Calculated properties

In2RuAlO6 [R-3] was studied in WC, where its mean density of states in a window of roughly ±0.2 eV centred on E_F equals 0.402 states/eV per atom, its near-E_F spin polarization equals -96.52 % and its largest atomic spin magnetic moment equals 0.754 μB.
Measurements on Mg2SiO4 (Imma) at ambient pressure find a volume of 9.61 Å³/atom (diffraction). wadsleyite (Mg2SiO4) [Imma] (at 20 GPa) was studied in r2SCAN, where its volume equals 8.7 Å3/atom.
CaNaAuGeS4 [C2] was studied in PBEsol, where its ΔH_f equals -0.89 eV atom⁻¹.
Within LDA, Sr2IrCu [R3m] is found to have a calculated energy band gap of 0.00 eV.
Within PBEsol+DMFT, SrCrO2 [P4/mmm] (+1% biaxial strain in the (100) plane) is found to have a maximum PM-phase persistent d-shell moment of 3.824 μB and a maximum equal-time d-shell moment of 3.897 μB.
Na2Li2SeTe [P4mm] was studied in PBEsol, where its volume equals 22.1 Å3/atom.
Within PBEsol, In4GaPAs4 [Imm2] is found to have a ΔH_f of -0.21 eV atom⁻¹.
Measurements on unstrained LaAlO3 (R-3c) find a refractive index of 2 (at 1240 nm, spectroscopic ellipsometry). rhombohedral LaAlO3 [R-3c] (+2.4% shear strain between [1-100] and [11-20]) was studied in HSE06+BSE, where its 589 nm refractive index with excitonic contributions included equals 2.147.
Zr6FeCd5 [Immm] (at 4 GPa) was studied in r2SCAN+SOC, where its volume equals 19.9 Å3/atom.
Within EV93, Ti2NiAl2 [R3m] is found to have a calculated energy band gap of 0.00 eV.
Within r2SCAN+rVV10, VSnSe3Te [C2/m] (on the lattice of VPtSe3Te) is found to have a mean density of states in a window of roughly ±0.4 eV centred on E_F of 0.487 states/eV per atom, a near-E_F spin polarization of 43.68 % and a largest atomic spin magnetic moment of 1.708 μB.
Within r2SCAN, Hf2Ti2In [Pmmm] is found to have a volume of 20.1 Å3/atom.